Calculated properties

With OFR2, we obtain for TiVB4 in P6/mmm (superlattice period 2 + 2) a volume of 8.1 Å3/atom.
With MACE-MPA-0 (machine-learned potential), we obtain for ZrFe5 in F-43m a volume of 13.5 Å3/atom.
Calculations on Rb2ZnO2 in Ibam with r2SCAN+D3(BJ) yield a volume of 18.4 Å3/atom. Measurements on Rb2ZnO2 (P21/c) find a volume of 21.15 Å³/atom (diffraction).
With PBEsol, we obtain for CdP2 in P6_3/mmc a volume of 20.5 Å3/atom. Experiment gives CdP2 (Pna21) a volume of 23.07 Å³/atom (diffraction).